Computed values

Ag2In [Fd-3m]; PBEsol+SOC; average DOS within approximately ±0.2 eV of the Fermi level 0.351 states/eV per atom
As2 Mg1 S6 [C2/m]; PBEsol; computed energy band gap 0.0 eV
C1 Si8 Sn1 [R3m]; rev-vdW-DF2; computed energy band gap 0.0 eV
Fe1 Te1 [P63/mmc]; PBEsol; V/N 17 Å3/atom; vs expt.: volume = 17.67 Å³/atom (diffraction)
Ge1 Se4 Sn3 [Pm], ε_[010] = -0.75%, uniaxial; r2SCAN+rVV10; a-axis length 4.606 Å; unit-cell edge length b 4.012 Å; lattice parameter c 11.41 Å; D_calc 5.862 g/cm3; mean nearest-neighbour (NN) spacing 2.677 Å; shortest Se nearest-neighbour distance 2.547 Å
Mg1 S1 Se2 Zn2 [P3m1]; LAK (remark: doubtful: it includes the strain energy of another functional's geometry); enthalpy of formation -0.8 eV per atom
Hg3 Mg1 S2 Te2 [R3m]; PET-OMAD-S (machine-learned potential); V/N 29 Å3/atom
Ag1 Ga1 P1 Pd4 [P4/mmm], at the lattice parameters of Pd4CuGaP; r2SCAN; mean nearest-neighbour (NN) spacing 2.491 Å; average Ag-site bond length (12 nearest neighbors) 2.740 Å
Ga2 Mg1 N4 Sn1 [I-42m]; PBEsol (remark: without LO-TO splitting); highest Γ-point phonon frequency 648 cm^-1
Cr1 Nb6 [C2/m], ε_[100] = +1%, uniaxial; vdW-DF-cx; V/N 17 Å3/atom
Al1 Mn1 [P4/mmm], pressure: 15 GPa; r2SCAN (remark: doubtful: the cell isn't fully relaxed; without LO-TO splitting); highest Γ-point phonon frequency 387 cm^-1
Ir1 Rh1 Ti4 [P4/mmm]; LDA; V/N 14 Å3/atom
Y4SeO3F4 [I4mm]; HSE06+BSE; refractive index at 589 nm including excitonic effects 2.179
Al1 Cl4 Hg2 In1 [Cm]; r2SCAN; hole conductivity effective mass (directional harmonic mean) 0.228 m_e; arithmetic mean of the Voigt and Reuss shear moduli 2.95 GPa; polycrystalline Young's modulus (Hill) 7.98 GPa; ν (Hill average) 0.354; longitudinal wave speed c_L in a polycrystal 1.705 km s⁻¹
Na2CdSnSe4 [I-4], on the lattice of Na2CdSnS4; DD-r2SCANH; computed direct band gap 3.213 eV
Mo4AlC2As [P-6m2]; r2SCAN; average DOS within approximately ±0.2 eV of the Fermi level 0.643 states/eV per atom
CsKH2Cl4 [I422]; r2SCAN; electron effective mass m* 0.45 m_e
Cd1 S3 Te1 Zn3 [P3m1], +1.5% strain along [1-100], no Poisson relaxation; r2SCAN; lowest zone-centre optic mode frequency (negative when imaginary) 40.01 cm^-1
GaCl3 [P-1]; rVV10; computed direct band gap 3.592 eV
Cd1 Ga1 Li1 Zn2 [I-4m2]; r2SCAN (remark: without LO-TO splitting); highest Γ-point phonon frequency 236 cm^-1
Sc6OsRu3Au2 [I4mm]; PET-OMAD-S (machine-learned potential); polycrystalline transverse sound velocity 2.418 km s⁻¹; elastic-constant Debye temperature T_D 314.7 K
Nb1 Pd8 V3 [C2/m]; PBEsol; V/N 14 Å3/atom
Br1 Cl5 Cs2 Pb2 [Cm]; r2SCAN; enthalpy of formation -1.7 eV per atom
Ba1 Mg3 Se4 [P63/mmc]; PBE0; computed energy band gap 3.1 eV
Cu; r2SCAN; a-axis length 3.577 Å; D_calc 9.219 g/cm3; mean nearest-neighbour (NN) spacing 2.530 Å; shortest Cu nearest-neighbour distance 2.530 Å; longest Cu bond length in the first coordination shell 2.530 Å; vs expt.: a = 3.61 Å (fcc, 298 K), density = 8.96 g/cm³ (cubic, 298 K)
Pt5Sn [P-1]; PET-OMat-S (machine-learned potential); V/N 16 Å3/atom
P4 W1 [C2/c]; PET-MAD-S 1.6 (machine-learned potential); lowest zone-centre optic mode frequency (negative when imaginary) 124.5 cm^-1
C3 Hf1 Ta2 [Immm]; TM; enthalpy of formation -0.9 eV per atom
Ca1 Mg1 Te2 [P4/mmm]; PET-OMat-S (machine-learned potential); lowest zone-centre optic mode frequency (negative when imaginary) 42.50 cm^-1
Mo1 Si1 Ti1 [Ima2]; r2SCAN; mean Mo–neighbor distance (15 nearest neighbors) 2.936 Å
Al2 As4 In3 N1 [Imm2]; r2SCAN; D_calc 5.180 g/cm3; mean nearest-neighbour (NN) spacing 2.311 Å; a-axis length 4.051 Å; unit-cell edge length b 20.18 Å; lattice parameter c 5.586 Å; average As-site bond length (4 nearest neighbors) 2.562 Å
Ba1 S3 Zr1 [Cmmm]; r2SCAN+SOC; V/N 26 Å3/atom